Computed values

SrFe2P4O14 (space group P-1) (spins alternating (001) planes) was studied in SCAN, where its calculated E$_{gap}$ equals 1.74 eV.

Experimentally, unstrained BN (zinc blende (cubic), F-43m) has a highest zone-centre phonon of 1056 cm⁻¹ (Raman scattering). BN (space group F-43m) (-2.4% biaxial strain in the (001) plane) was studied in GGA-PBE (remark: without LO-TO splitting), where its top zone-centre optical mode equals 1081 cm⁻¹.

ordered Hf$_{0.25}$Ti$_{0.75}$Si (space group P2$_1$/m) (uniaxial [100] strain of -2.25%, laterally clamped) was studied in LAK, where its electronic DOS in a window of about ±0.4 eV centered on the Fermi energy equals 0.324 states/eV per atom.

VP$_2$ (vanadium diphosphide) (space group P6/mmm) was studied in vdW-DF-cx, where its calculated E$_{gap}$ equals 0.00 eV.